compound	symmetry	system	theory	result	lab value
Al8SbAs7	F-43m	-	r2SCAN	bulk modulus B 72 GPa	-
PbAl2O4	Ama2	-	HSE06	calculated VBM–CBM gap 5.3 eV	-
cadmium thiogallate (CdGa2S4)	-	-	r2SCAN	bulk modulus B 44 GPa	-
L10 FePd	P4/mmm	-	r2SCAN	largest atomic magnetic moment 3.26 μB; saturation magnetisation μ_0M_s 1.49 T; magnitude of the spin polarisation P at the Fermi energy 58.9 %; FM stabilisation energy against the most favourable competing order 88 meV per magnetic atom	ordered moment = 3.01 μB (for Fe, extrapolated from room temperature to 0 K, by neutron diffraction); FePd (L1_0, P4/mmm): saturation magnetisation = 1.382 T (298 K)
AgAsO2	P21	-	HSE06	calculated E_g (direct) 3.83 eV	-
chalcopyrite LiGaTe2	I-42d	-	HSE06	calculated E_g (direct) 2.64 eV	band gap = 2.41 eV
Co2Sn13	P-1	-	r2SCAN	magnetic moment per atom 0.0 μB per atom	-
Zr2Ni3P4	P-4m2	-	r2SCAN	formation enthalpy -0.9 eV per atom	-
Sc3VO6	Ia-3	-	r²SCAN+U+rVV10	mean atomic volume 11 Å³/atom	-
SrReO4	I41/a	(112) surface	r2SCAN	surface formation energy 0.6 J/m2	-
MnCoSi2(10-1) slab	P21	without spin polarization	PBEsol	surface formation energy 2.6 J/m2	-
alpha-GeTe(01-15) slab	-	-	r²SCAN+rVV10	surface formation energy 0.4 J/m2	-
Cu3Ni4ZrO12	Im-3	-	r²SCAN+DMFT at 600 K, paramagnetic	largest instantaneous local magnetic moment along one axis from DMFT 1.27 μB; DMFT long-time local moment along one axis in the paramagnetic state, maximum over sites 0.51 μB; band gap of the paramagnetic state from DMFT 0.0 eV	-
ZrNi2ZnAl4	I4/mmm	-	r2SCAN	calculated density 5.50 g/cm^3; decomposition energy ΔE_d (compound minus competing phases) 35 meV/atom; electronic density of states at the Fermi level N(E_F) 0.40 per eV per atom	-
V3Si2O8	Cmce	-	HSE06	calculated VBM–CBM gap 1.9 eV	-
Ti3NbAl2	P-3m1	-	r2SCAN	bulk modulus B 130 GPa	-